First-principles data

We ran SCAN on HfPdAgAl (F-43m) and found that its volume is 16.6 Å³/atom.

We ran DFT-PBEsol on Sn7Ge7Si2 (P3m1) (-3% biaxial strain in the (10-10) plane) and found that its volume is 26.3 Å³/atom.

When Al2 Ga2 S1 Se3 (P3m1, No. 156) (at 4 GPa) is calculated with PBEsol+D3, the volume is 21.5 Å³/atom.

We ran MACE-MPA-0 (machine-learned potential) on Cr2 Mn1 Se6 Si1 (R3, No. 146) ((0001) in-plane biaxial strain of -2%) and found that its volume is 20.0 Å³/atom.

When Sc3As2Se (P-3m1) is calculated with MS-B86bl, the volume is 20.9 Å³/atom.

We ran DFT-r2SCAN on Ba3 Mg4 Sb6 Zn2 (P31m, No. 157) (-0.8% uniaxial strain parallel to [11-20]) and found that its volume is 31.3 Å³/atom.

When Si1 Te3 (P4/mmm, No. 123) is calculated with DFT-PBEsol, the volume is 28.1 Å³/atom.

We ran DFT-PBEsol on Fe1 Mn1 Ti2 (Fm-3m, No. 225) and found that its volume is 12.5 Å³/atom.

We ran DFT-r2SCAN on KLiCdSe2 (C2/m) and found that its volume is 28.1 Å³/atom.

In experiments on CsGdS2 (R-3m), the volume is 29.41 Å³/atom (293 K, diffraction). When CsGdS2 (R-3m) is calculated with DFT-r2SCAN, the volume is 29.8 Å³/atom.

When Nb7 Ni1 (R-3m, No. 166) (-1% uniaxial strain parallel to [11-20]) is calculated with DFT-r2SCAN, the volume is 17.1 Å³/atom.

We ran DFT-HSE06 on Ga1 P2 Zr6 (P-62m, No. 189) ((0001) in-plane biaxial strain of +3%) and found that its volume is 19.8 Å³/atom.

We ran rVV10 on C7H8O2Te (P-1, No. 2) and found that its volume is 10.6 Å³/atom.

When BaMgCu (P4/nmm) (-1% biaxial strain in the (001) plane) is calculated with DFT-PBEsol, the volume is 28.2 Å³/atom.

When As4Te3S3 (Cm) (+1.2% biaxial strain in the (001) plane) is calculated with MACE-MPA-0+D3(BJ) (machine-learned potential), the volume is 25.7 Å³/atom.

When Al1 Au1 Pd2 (P4/mmm, No. 123) is calculated with AM05, the volume is 14.8 Å³/atom.

When carbon tetraiodide (I-42m, No. 121) (-1.6% uniaxial strain parallel to [110]) is calculated with r2SCAN+D3(BJ), the volume is 37.0 Å³/atom.

When L21 MnRu2Sb is calculated with OFR2, the volume is 14.7 Å³/atom.

We ran DFT-PBEsol on Ag2 S4 Sn1 Sr1 (I222, No. 23) (-2.4% uniaxial strain parallel to [010]) and found that its volume is 22.9 Å³/atom.

When ZrSn3S7Te (P3m1) is calculated with r2SCAN+rVV10, the volume is 24.1 Å³/atom.

When Al1 Pd8 (I4/mmm, No. 139) (at 6 GPa) is calculated with GFN1-xTB (tight binding), the volume is 14.8 Å³/atom.

We ran HISS on Ta3ZnN (Cmcm) (at 4 GPa) and found that its volume is 13.8 Å³/atom.

We ran DFT-PBEsol on MgBe3Se4 (P-43m) (-1.5% biaxial strain in the (001) plane) and found that its volume is 18.8 Å³/atom.

We ran r2SCAN+D3(BJ) on S4 Se1 Te1 Ti3 (P3m1, No. 156) (at 4 GPa) and found that its volume is 19.1 Å³/atom.

When Fe1 Ni1 Pt6 (P4/mmm, No. 123) ((001) in-plane biaxial strain of -2%) is calculated with DFT-PBEsol, the volume is 13.9 Å³/atom.

We ran DFT-r2SCAN on Co5 Mn4 (I4/mmm, No. 139) (+2.4% uniaxial strain parallel to [100]) and found that its volume is 12.3 Å³/atom.

We ran PET-MAD-S 1.6 (machine-learned potential) on Cu2 Hg1 Pb1 S4 (I-42m, No. 121) and found that its volume is 22.2 Å³/atom.

We ran DFT-HSE06 on B3 Ga2 N5 (Cm, No. 8) ((010) in-plane biaxial strain of -1.5%) and found that its volume is 7.6 Å³/atom.

We ran SevenNet-l3i5 (machine-learned potential) on Rb4MoS4 (P-43m) and found that its volume is 35.0 Å³/atom.

When Ti6Co5Pd (Immm) is calculated with DFT-r2SCAN, the volume is 13.8 Å³/atom.

When Co2Ir2NiAg (Amm2) (spins parallel) is calculated with DFT-PBEsol, the volume is 12.7 Å³/atom.

We ran DFT-PBEsol on La2 Pt5 Si2 (P4/mmm, No. 123) and found that its volume is 18.1 Å³/atom.